First-principles data

According to PBE+U, CsMnF₅ (space group Pmc2₁, No. 26) has a formation enthalpy of -2.79 eV/atom.
According to r²SCAN, LaCuSTe (space group P2₁/c, No. 14) has an a of 6.509 Å, a unit-cell parameter b of 7.786 Å, a c lattice constant of 7.512 Å, a density ρ of 6.338 g/cc, a mean nearest-neighbour distance of 2.530 Å and a conventional unit-cell parameter β of 94.69 degrees. Experimentally, it has a = 6.495, b = 7.769, c = 7.466 Å (153 K, X-ray diffraction, on the paper's own axes).
According to PET-OMat-S (machine-learned potential), GeSiC (space group Imm2, No. 44) ((001)-plane biaxial strain: +2%, cell clamped out of plane) has a ΔE vs. the undeformed cell of 9.252 meV per atom and a direction-averaged in-plane stress σip (positive for tension) of 4.994 GPa.
According to MACE-MPA-0 (machine-learned potential), NiPtCuAl (space group F4̄3m, No. 216) has a formation enthalpy of -0.46 eV/atom.
At the SevenNet-l3i5 (machine-learned potential) level, Sc₃TiAl₂O₉ (space group P4/mmm, No. 123) shows a formation enthalpy of -2.81 eV/atom.
According to GW (G0W0@PBEsol), ZnTe (space group F-43m) (+1% biaxial strain in the (001) plane) has a calculated bandgap energy of 2.13 eV. When unstrained ZnTe (F-43m) is measured, the band gap is 2.26 eV (bulk).
At the PBE+D3(BJ) level, VTaSe4 (space group P-6m2) (spins alternating (0001) planes) shows a density of states N(E) averaged over approximately EF ± 0.4 eV of 0.535 states/eV per atom, a maximum local spin moment of 0.948 μ_B and a total energy referenced to the ferromagnetically initialised calculation of 5.30 meV per V atom.
At the LDA level, Pb₃ZrTi₂O₉ (space group Pmm2, No. 25) shows a calculated smallest direct gap of 2.167 eV.
According to GGA-PBEsol, ZnScGaC₂ (space group P4̄m2, No. 115) (remark: without LO-TO splitting) has a highest Γ-point phonon frequency of 525 1/cm.
At the LDA level, YRh₃C (space group Pm3̄m, No. 221) (uniaxial strain ε = +3% along [111]) shows a mean atomic volume of 14.0 Å³ per atom.
According to r²SCAN, Sn₂GeSiO₈ (space group Pmmm, No. 47) (remark: doubtful: it includes the strain energy of another functional's geometry) has a formation enthalpy of -2.05 eV/atom.
At the GGA-PBEsol level, Pu2C3-type Lu₂C₃ shows a formation enthalpy of -0.30 eV/atom.
According to PBE+U, Cs₄Mn₂O₅ (space group Cm, No. 8) has a maximum local spin moment of 3.860 μ_B.
According to GGA-PBE, Li2FeCoP2 (space group P-4m2) (-0.5% biaxial strain in the (001) plane) (remark: doubtful: the average over energy may be far from the value at the Fermi level itself, and can even change the other way) has a density of states N(E) averaged over approximately EF ± 0.2 eV of 0.235 states/eV per atom.
According to r²SCAN, Sc₂AsPO₈ (space group I4̄m2, No. 119) (under biaxial strain of -0.75% in the (001) plane) has an a of 6.629 Å, a c lattice constant of 5.997 Å, a density ρ of 4.081 g/cc, a mean nearest-neighbour distance of 1.700 Å, a minimum distance from Sc to its nearest neighbors of 2.095 Å and a longest Sc bond length in the first coordination shell of 2.343 Å.
According to r²SCAN+rVV10, WMo₃O₁₂ (space group Pm, No. 6) (remark: without LO-TO splitting) has a highest Γ-point phonon frequency of 1063 1/cm.
At the GGA-PBE level, In4SbAs3 (space group Cmmm) shows a density of states N(E) averaged over approximately EF ± 0.2 eV of 0.579 states/eV per atom.
According to rSCAN, NaCl-type NaBr has a me* of 0.32 m_e.
According to r²SCAN, InAlN₂ (space group P3m1, No. 156) has a calculated smallest direct gap of 0.585 eV. Experiment gives Al0.5In0.5N (alloy, wurtzite, P63mc) an optical gap of 2.56 eV (film, sputtered on sapphire, degenerate n-type 10^20-10^21 cm-3, Burstein-Moss shifted).
At the r²SCAN level, Ta3VW2N6 (space group Pmm2) shows a density of states N(E) averaged over approximately EF ± 0.4 eV of 0.338 states/eV per atom.
According to vdW-DF2, MgCNi3 (space group Pm-3m) has a calculated bandgap energy of 0.00 eV. When it is measured, the band gap is 0 eV (perovskite, a metal, no gap).
At the GGA-PBEsol level, LaAgO₂ (space group R3̄m, No. 166) (uniaxial strain ε = -2% along [0001]) shows a strain averaged over the two transverse directions of 0.682 %.
According to GGA-PBE, Li₄OS (space group P4̄3m, No. 215) has a me* of 0.44 m_e.
According to GGA-PBE, Al₄P₃As (space group Amm2, No. 38) has a lowest zone-center optical phonon frequency (negative if imaginary) of 86.60 1/cm, a relative permittivity εr (electronic contribution, averaged over directions) of 8.432 and a directionally averaged long-wavelength refractive index of 2.904.
At the GGA-PBE level, WTeReS9 (space group P3m1) (remark: doubtful: it includes the strain energy of another functional's geometry) shows a formation enthalpy of 0.18 eV/atom.
At the PW91 level, simple cubic Bi shows a density of states N(E) averaged over approximately EF ± 0.2 eV of 0.533 states/eV per atom and a Fermi-surface average of vF of 17.63 10⁵ m/s.
At the LDA level, AlB₂As₃ (space group P3m1, No. 156) (under biaxial strain of +0.8% in the (0001) plane) shows a mean atomic volume of 16.6 Å³ per atom.
According to PET-OMat-S (machine-learned potential), trigonal Te (space group P3₁21, No. 152) ((0001)-plane biaxial strain: +2%, cell clamped out of plane) (remark: without LO-TO splitting) has a highest Γ-point phonon frequency of 132 1/cm. As measured, unstrained Te (P3121) has a highest zone-centre phonon of 141.2 cm⁻¹ (powder, Raman).
According to r²SCAN, RhCuAl (space group P3m1, No. 156) (9 GPa) has a mean atomic volume of 12.7 Å³ per atom.
At the GGA-PBE level, L12 Ni3Ge (space group Pm-3m) (at 6 GPa) (remark: doubtful) shows a density of states N(E) averaged over approximately EF ± 0.2 eV of 0.467 states/eV per atom.
At the PBE+D3(BJ) level, CdZn₅Se₆ (space group Amm2, No. 38) shows a mean atomic volume of 25.8 Å³ per atom.
At the PET-OMat-S (machine-learned potential) level, NaScN₂I₂ (space group P4/mbm, No. 127) shows a bulk modulus of 28 GPa.